First-principles data

Pb4V2O4(Se2O5)(SeO3)4 [Fdd2], on the r2SCAN structure
functional: DFT-HSE06
calculated bandgap energy: 3.60 eV

AgAuTe4 [P2/c]
functional: r2SCANh
calculated bandgap energy: 0.25 eV
measured: band gap 0 eV (metallic, no gap)

demicheleite-(I) (BiSI) [Pnma]
functional: r2SCAN+D3
calculated bandgap energy: 2.11 eV
measured: band gap 1.59 eV

indium aluminum phosphide InAlP2 [I-42d], on the r2SCAN structure
functional: DD-r2SCANH with spin-orbit coupling
calculated bandgap energy: 2.54 eV
measured: In0.5Al0.5P (zincblende random alloy, F-43m): smallest direct gap 2.6 eV (film, low-temperature optical absorption)

sodium ytterbium sulfide NaYbS2 [R-3m], on the r2SCAN structure
functional: LAK
calculated bandgap energy: 0.10 eV
measured: band gap 2.7 eV (optical absorption)

wolframite-type FeWO4, on the r2SCAN+U structure
functional: HISS
calculated bandgap energy: 3.34 eV

lead manganese oxide Pb2MnO4 [P-421c]
functional: r2SCANh
calculated bandgap energy: 2.41 eV

CaZnOS [P63mc], on the r2SCAN structure
functional: r2SCANh
calculated bandgap energy: 4.07 eV
measured: optical gap 4.5 eV (the peak of the host exciton's band, not its onset, at 10 K, by luminescence excitation spectroscopy, on a powder)

BiSeI [Pnma], on the r2SCAN+rVV10 structure
functional: DD-r2SCANH with spin-orbit coupling
calculated bandgap energy: 1.54 eV
measured: optical gap 1.28 eV (optical absorption)

grossite (CaAl4O7)
functional: PBE+D3
calculated bandgap energy: 4.12 eV

cubic Rb2SnBr6, on the r2SCAN+rVV10 structure
functional: G0W0@r2SCAN, plus r2SCAN's shift by spin-orbit coupling
calculated bandgap energy: 3.42 eV

rock-salt CaTe [Fm-3m], on the r2SCAN+rVV10 structure
functional: G0W0@r2SCAN
calculated bandgap energy: 3.19 eV
measured: optical gap 4.1 eV

tetragonal BiOCl [P4/nmm], on the r2SCAN+rVV10 structure
functional: PBEsol with ACBN0's U's
calculated bandgap energy: 3.17 eV
measured: band gap 3.46 eV (experimental value quoted from Springer Materials)

CsPbI2Br [Pnma]
functional: DFT-HSE06
calculated bandgap energy: 2.42 eV

DyAs [Fm-3m]
functional: LAK
remark: 4f levels left out
calculated bandgap energy: 0.00 eV

β-Ba2TiO4
functional: revPBE+D3
calculated bandgap energy: 4.41 eV

alpha-MoO3, on the r2SCAN+rVV10 structure
functional: PBE0
remark: it relaxed far from the starting structure
calculated bandgap energy: 4.03 eV
measured: band gap 3.0 eV (orthorhombic layered)

cotunnite-type SrH2 [Pnma]
functional: DFT-HSE06
calculated bandgap energy: 4.15 eV

CdSc2S4 [Fd-3m], on the r2SCAN structure
functional: HISS
calculated bandgap energy: 2.50 eV
measured: optical gap 2.3 eV (spinel, optical absorption)

gadolinium oxide Gd2O3 [Ia-3]
functional: B3LYP
calculated bandgap energy: 5.45 eV
measured: band gap 5.4 eV (cubic)

potassium gold tin sulfide K2Au2SnS4 [P-1], on the r2SCAN+rVV10 structure
functional: r2SCAN0
calculated bandgap energy: 3.59 eV
measured: band gap 2.78 eV

La3CuO2S3 [Pnma]
functional: HSEsol
calculated bandgap energy: 1.74 eV

rock-salt NaBr [Fm-3m], on the r2SCAN+rVV10 structure
functional: r2SCAN0
calculated bandgap energy: 6.65 eV
measured: band gap 7.5 eV (NaCl structure)

cesium arsenide Cs3As [P63cm]
functional: rev-vdW-DF2
calculated bandgap energy: 0.00 eV